DFT results

According to PET-OMAD-S (machine-learned potential), Sn4S5Se3 (Cm) (-3% biaxial strain in the (100) plane) has a volume of 23.2 Å³/atom.
At the rVV10 level, AsGaInN (R3m) (2 GPa) shows a volume of 18.6 Å³/atom.
At the PET-MAD-S 1.6 (machine-learned potential) level, Pt4SrZr (F-43m) (biaxially strained by +0.75% in the (110) plane) shows a volume of 18.6 Å³/atom.
According to PBE, wurtzite GaN (P63mc) (+2% uniaxial strain along [0001]) has a volume of 12.1 Å³/atom. Experiment gives unstrained GaN (P63mc) a volume of 11.52 Å³/atom (diffraction).
According to RPBE, AlO3Sc (C2/m) has a volume of 11.7 Å³/atom. Experimentally, AlO3Sc (Pnma) has a volume of 9.30 Å³/atom (diffraction).
According to PET-OMAD-S (machine-learned potential), Sn4S3Te (R-3m) has a volume of 25.3 Å³/atom.
According to PBEsol, MoNb (Cmmm) has a volume of 16.3 Å³/atom.
At the LDA level, HgTe2Zn (P3m1) shows a volume of 30.3 Å³/atom.
According to PBEsol, Ge4Si4Ti3Zr (C2) has a volume of 15.3 Å³/atom.
At the PBEsol level, cubic perovskite lanthanum aluminate shows a volume of 10.8 Å³/atom. Measurements on LaAlO3 (Pm-3m) find a volume of 11.08 Å³/atom (diffraction).
According to PBE, CdMg3S2Se2 (P3m1) (8 GPa) has a volume of 22.6 Å³/atom.
According to PBEsol, zinc metavanadate (C2) (10 GPa) has a volume of 10.0 Å³/atom. Experimentally, ZnV2O6 (C2) at ambient pressure has a volume of 11.07 Å³/atom (diffraction).